How well do first-principles methods describe chalcopyrite CuInSe2 (I-42d)?

Poisson's ratio: experiment: 0.35 (polycrystal, 295 K, from pulse-echo speeds of sound) | calculated: revPBE+D3 0.353; PBEsol 0.34; PBE 0.321; r2SCAN+D4 0.337; HSE06 0.318; HSEsol 0.33; RPBE 0.303; PBE+D3 0.343; vdW-DF-cx 0.348; PBE0 0.319; revPBE 0.308; MS2 0.337; r²SCAN 0.331; LDA 0.341
Young's modulus: experiment: 68.8 GPa (chalcopyrite, ultrasound); 58.94 GPa (polycrystal, 295 K, from pulse-echo speeds of sound) | calculated: LDA 65.33 GPa; HSEsol 65.9 GPa; HSE06+D3 62.6 GPa; SCAN 63.4 GPa; BEEF-vdW 52.6 GPa; rVV10 52.4 GPa; PBEsol 60.29 GPa; HSE06 62.4 GPa; B3LYP 60.5 GPa; revPBE+D3 54.7 GPa; r²SCAN 62 GPa; PBE 57.2 GPa; PBE0 63.1 GPa; AM05 62.2 GPa
Thermal expansion at 300 K: experiment: 6.6 10⁻⁶/K (chalcopyrite, 300 K); 8.11 10⁻⁶/K (chalcopyrite) | calculated: PBEsol 6.625 10⁻⁶/K; PET-OMAD-S (machine-learned potential) 6.849 10⁻⁶/K; r²SCAN 8.226 10⁻⁶/K
Band gap: experiment: 1.03 eV; 1.04 eV (chalcopyrite, 300 K); 1.0 eV (chalcopyrite, 298 K); 1.02 eV (chalcopyrite, approximate) | calculated: PBE 0.00 eV; HISS, on the r2SCAN structure 1.16 eV; B1WC 0.73 eV; PBEsol+U 0.00 eV; BLYP 0.00 eV; LDA+U 0.00 eV; mBJ 0.42 eV; PBEsol 0.00 eV; AM05 0.00 eV; PBE0 1.42 eV; r2SCAN+rVV10 0.00 eV; LDA 0.00 eV; SG4 0.00 eV; rVV10 0.00 eV
Electron mass: experiment: 0.09 m_e (chalcopyrite); 0.08 m_e (chalcopyrite, Shubnikov-de Haas effect); 0.077 m_e (Shubnikov-de Haas oscillations) | calculated: HSE06+SOC 0.087 m_e
Transverse speed of sound: experiment: 1.982 km/s (polycrystal, 295 K, ultrasonic pulse-echo); 2.1 km/s (diamond-like, literature experiment) | calculated: MS2 1.97 km/s; rev-vdW-DF2 1.91 km/s; BLYP 2.02 km/s; LDA 2.03 km/s; PET-OMat-S (machine-learned potential) 1.926 km/s; r2SCAN+D3 2.01 km/s; PBE+D3 1.93 km/s; r²SCAN 2.018 km/s; optB86b-vdW 1.9 km/s; PBE 1.98 km/s; PET-OMAD-S (machine-learned potential) 1.857 km/s; r2SCAN+D4 2.01 km/s; PBEsol 1.972 km/s; AM05 2.02 km/s